First-principles data

r²SCAN gives LiGaSi₂O₆ clinopyroxene (C2/c) a volume of 10.2 Å^3/atom. Experimentally, it has a volume of 10.13 Å³/atom (diffraction).

r2SCAN+rVV10 predicts that tetragonal Zr₂Rh (I4/mmm) has a ρ of 8.28 g cm⁻³, a decomposition energy ΔE_d (compound minus competing phases) of -12 meV atom⁻¹, a cohesive energy of 6.51 eV/atom and a DOS(E_F) of 0.72 per eV per atom.

HSE06 predicts that orthorhombic TlCuHfSe₃ (Cmcm) has a formation energy per atom of -1.00 eV/atom.

r2SCAN+rVV10 gives hexagonal niobium diboride a net magnetization of 0.00 Bohr magnetons per atom.

r²SCAN predicts that cubic Cs₂NaAsF₆ (Fm3̄m) has a net magnetization of 0.00 Bohr magnetons per atom.

r²SCAN gives VH2 (I4/mmm) a volume of 6.6 Å^3/atom. Measurements on VH2 (Fm-3m) find a volume of 6.49 Å³/atom (diffraction).

r²SCAN predicts that trigonal NiPdInSb (P3m1) has a formation energy per atom of -0.34 eV/atom.

r²SCAN predicts that tetragonal lanthanum monoxide (P4/nmm) has an intrinsic resistivity at 300 K of 32.0 μΩ-cm. When LaO (NaCl type, Fm-3m) is measured, the resistivity is 270 μΩ cm (300 K).

r2SCAN+rVV10 predicts that NaBeN (P4/nmm) has a theoretical E_gap of 2.99 eV.

r2SCAN+rVV10 gives Tl4BaI6 (P4/mnc) an incompressibility of 15 GPa.

r²SCAN gives tetragonal SrMgPd (P4/nmm) a photon-energy span of the hyperbolic band of 0.00 eV, a chroma √(a*² + b*²) of 13, a color coordinate L* of 83, an a* value of 5, a b* value of 12 and a lowest principal plasma energy of 2.84 eV.

r2SCAN+rVV10 gives orthorhombic cesium dibromochloride (Pmn2₁) a pressure dependence of the mean index of refraction d⟨n⟩/dP of 63.22 10⁻³ per GPa, a largest longitudinal-mode acousto-optic figure of merit of 189.6 10⁻¹⁵ s³/kg and a largest Brillouin scattering figure of merit n⁷p²/ρv of 1908.9 10⁻⁹ m² s/kg.